First-principles data

Within DFT (r2SCAN), hexagonal Co2HfSi (P63/mmc) is found to have a volume per atom of 13 Å3/atom. Within r2SCAN+U+rVV10, orthorhombic Rb3Fe2Cl8 (Amm2) is found to have a volume per atom of 30 Å3/atom. Within r2SCAN+rVV10, rhombohedral MgSn(OH)6 (R3) is found to have a volume per atom of 8 Å3/atom. Within DFT (r2SCAN), monoclinic ScNi2B2 (C2/c) is found to have a volume per atom of 11 Å3/atom. Within DFT (r2SCAN), SrCu2O2 (I4/mmm) is found to have a volume per atom of 25 Å3/atom. Within DFT (r2SCAN), rhombohedral Li3AlF6 (R-3) is found to have a volume per atom of 9 Å3/atom. Within DFT (PBE), hexagonal TiMnP (P-62m) is found to have a volume per atom of 13 Å3/atom. tetragonal Rb3CuC4 (I4/mmm) was studied in DFT (r2SCAN), where its volume per atom equals 30 Å3/atom. Within r2SCAN+rVV10, CsMg4Bi3 (P4/mmm) is found to have a volume per atom of 33 Å3/atom. V3Re3Si2B (P-62m) was studied in DFT (r2SCAN), where its volume per atom equals 13 Å3/atom. Within r2SCAN+rVV10, monoclinic K2(HF)3(HF2)F·H2O (C2/m) is found to have a volume per atom of 12 Å3/atom. Within DFT (r2SCAN), monoclinic Na5Co2OsO8 (C2/m) is found to have a volume per atom of 10 Å3/atom. Within DFT (r2SCAN), TlYSe2 (R-3m) is found to have a volume per atom of 29 Å3/atom. Within DFT (r2SCAN), orthorhombic MgVO3 (Pnma) is found to have a volume per atom of 11 Å3/atom. Experimentally, MgVO3 (Cmmm) has a volume of 13.88 Å³/atom (diffraction). Within r2SCAN+U, monoclinic BaCo2O4 (P21/m) is found to have a volume per atom of 12 Å3/atom. trigonal ArCr2CBr2 (P-3m1) was studied in r2SCAN+rVV10, where its volume per atom equals 19 Å3/atom.